First-principles data

Compound & Space group & Case & Method & Remark & Result & lab value \\
\hline
LiAgI2 & P4/nmm & - & r²SCAN & - & net magnetic moment 0.0 μB/atom & - \\
Li$_{3}$MnAs$_{2}$ & No. 72 & - & GGA-PBE & - & net magnetic moment 0.0 μB/atom & - \\
SrGe(BO$_{3}$)$_{2}$ & No. 14 & start: r²SCAN & G0W0@r²SCAN & - & least direct gap by G0W0 from r2SCAN 7.63 eV; excess of the least direct gap over the band gap by G0W0 from r2SCAN 0.01 eV & - \\
MgZr2In5 & I4/mmm & - & r²SCAN & - & shear modulus 39 GPa; Young's modulus 102 GPa & - \\
BaPaOF$_{5}$ & No. 5 & - & r²SCAN & - & theoretical least direct gap 3.48 eV & - \\
RbCuZnS$_{2}$ & No. 119 & - & r²SCAN & - & volume 21 Å³/atom & - \\
SrEuBe$_{2}$Si$_{2}$ & No. 164 & - & r²SCAN & - & bulk modulus 63 GPa & - \\
ScTi3Mn2Fe6 & P3m1 & j: 0.57, double counting: fixed, kelvin: 600 & PBEsol+DMFT at 600 K with J = 0.57 eV and a fixed double counting & - & magnetic ions' share of the states at the poorer edge of the gap by DMFT, taken as 0 if there is no gap or a wide band sets it 0.0 % & - \\
MnBO$_{3}$ & No. 15 & - & r²SCAN+U & - & bulk modulus 160 GPa & - \\
K2VBr4 & Cmmm & - & r²SCAN+U & the magnetic order is undecided & net magnetic moment 0.4 μB/atom & - \\
UMo$_{4}$Ir$_{15}$ & No. 166 & compare: mixture & LDA & - & volume in LDA 14.36 Å³ per atom; formation energy in LDA -0.365 eV per atom & - \\
CsLiCd$_{3}$O$_{4}$ & No. 8 & - & r²SCAN & - & formation energy -1.3 eV/atom & - \\
GdNi$_{2}$Ge$_{2}$ & No. 139 & - & r²SCAN & - & formation energy -0.7 eV/atom & - \\
Cs2NaCrCl6 & Fm-3m & - & r²SCAN+U+rVV10 & - & net magnetic moment 0.0 μB/atom & - \\
cesium tetrachloromercurate & No. 40 & - & HSE06 & - & theoretical least direct gap 4.44 eV & - \\
cubic perovskite cesium cadmium bromide & - & - & r²SCAN+rVV10 & - & volume 33 Å³/atom & volume 30.28 Å³/atom (diffraction) \\